First-principles data

According to GGA-PBEsol, a (10-10)-oriented Zn₂CdSe₃ surface (space group P6₃mc, no. 186) (film thickness 3.5 Å) has a calculated minimum vertical band gap of 1.921 eV.
According to r²SCAN+D3(BJ), a 2D form of Ga₃In₃Se₂Te₄ (space group Cm, no. 8) (layer number N = 1) has a calculated minimum vertical band gap of 1.771 eV.
According to GGA-PBEsol, In2AlGaP4 (space group Cm) has a calculated minimum vertical band gap of 1.159 eV.
At the PBE0@PBE level, a sheet of InGaS2 (space group R3m) (1 layer) shows a calculated minimum vertical band gap of 3.675 eV.
At the r²SCAN+D3(BJ) level, a 2D form of ordered W₀.₅Mo₀.₅Se₁.₅Te₀.₅ (space group C2/m, no. 12) (layer number N = 1) shows a calculated minimum vertical band gap of 1.428 eV.
According to HSE06@PBE, a 2D form of ordered Mg₀.₅Zn₀.₅Cl₂ (space group C2/m, no. 12) (thickness of 2 layers) has a calculated minimum vertical band gap of 6.065 eV.
When ZrO2 (tetragonal, P42/nmc) is measured, the smallest direct gap is 5.87 eV (film, nanostructure, 5 nm layers in Al2O3 nanolaminate, Al2O3 absorption subtracted, optical transmission and reflection). At the r²SCAN level, a (100)-oriented t-ZrO₂ surface (film thickness 21.7 Å) shows a calculated minimum vertical band gap of 4.059 eV.
According to RPBE, GaIn₂P₃ (space group Imm2, no. 44) has a calculated minimum vertical band gap of 1.038 eV.
According to DFT-LDA, ordered Sn₀.₅Ge₀.₅Se₀.₅Te₀.₅ (space group Pmc2₁, no. 26) has a calculated minimum vertical band gap of 0.596 eV.
At the HSE06@PBE level, a (010)-oriented Al₂GeSiO₇ surface (space group Cm, no. 8) (film thickness 7.8 Å) shows a calculated minimum vertical band gap of 4.811 eV.
At the WC level, the (11-20) surface of Cd2ZnSeTe2 (space group P3m1) (4.4 Å film) shows a calculated minimum vertical band gap of 2.304 eV.
At the DFT-LDA level, a 2D form of MoSSe (space group Cm, no. 8) (thickness of 2 layers) shows a calculated minimum vertical band gap of 1.469 eV.
At the HSE06@PBE level, a (010)-oriented CaLiN surface (space group Pnma, no. 62) (film thickness 5.4 Å) shows a calculated minimum vertical band gap of 1.556 eV.
At the HSE06@PBE level, the (11-20) surface of Ge5Si (space group P3m1) (6.1 Å film, hydrogen-capped) shows a calculated minimum vertical band gap of 2.114 eV.
According to optB88-vdW, a (001)-oriented VKSe₂ surface (space group C2/c, no. 15) (film thickness 7.8 Å) has a calculated minimum vertical band gap of 0.349 eV.
Experiment gives AlH3 (R-3c) an optical gap of 3.72 eV (powder, UV-vis diffuse reflectance absorption edge). According to GGA-PBEsol, AlH3 (space group Pnnm) has a calculated minimum vertical band gap of 3.167 eV.